gamma-MoC (P-6m2), at 6 GPa
functional: PBE
lowest optical phonon at the zone centre (negative if imaginary): 538.2 cm⁻¹

Mg3SSeTe (P3m1, trigonal)
functional: PET-OMat-S (machine-learned potential)
lowest optical phonon at the zone centre (negative if imaginary): 39.26 cm⁻¹

ferroelectric orthorhombic hafnium dioxide
functional: SCAN
hole mass (harmonic mean over directions): 1.926 m_e

fcc lanthanum trihydride
functional: revPBE
volume: 11.0 Å³ per atom

rutile titania (P42/mnm, tetragonal)
functional: HSE06
theoretical band gap: 3.26 eV
experiment: band gap 3.03 eV (rutile, bulk)

magnesium metagermanate (MgGeO3) (C2/m, monoclinic)
functional: SevenNet-l3i5 (machine-learned potential)
volume: 10.6 Å³ per atom
experiment: MgGeO3 (C2/c): volume 10.88 Å³/atom (293 K, diffraction)

Ruddlesden-Popper Ba2PbO4 (I4/mmm), +5.4% shear strain between [001] and [110]
functional: PBE
energy relative to the unstrained cell: 6.371 meV/atom
shear stress: 2.065 GPa

ScBi2FeO6 (R3), +1% biaxial strain in the (0001) plane
functional: PBE+U
largest spin moment on one atom: 4.236 μB

C15 LaNi2 (Fd-3m, cubic), (111) in-plane biaxial strain of +1.5%
functional: MACE-MPA-0 (machine-learned potential)
remark: without LO-TO splitting
top optical phonon: 190 cm⁻¹

MgZn4O5 (P3m1, trigonal), ordered P3m1 structure with 20% unlike-atom pairs
functional: HSE06@PBE
theoretical smallest direct gap: 2.769 eV
experiment: Zn0.8Mg0.2O (alloy, Fm-3m): smallest direct gap 4.73 eV (film, abstract says band gap)

HfTi2VN4 (P2/m)
functional: PBE
mean distance from the V site to its 6 nearest neighbours: 2.167 Å

WC-type niobium mononitride
functional: LDA
volume: 10.5 Å³ per atom
experiment: volume 10.44 Å³/atom (diffraction)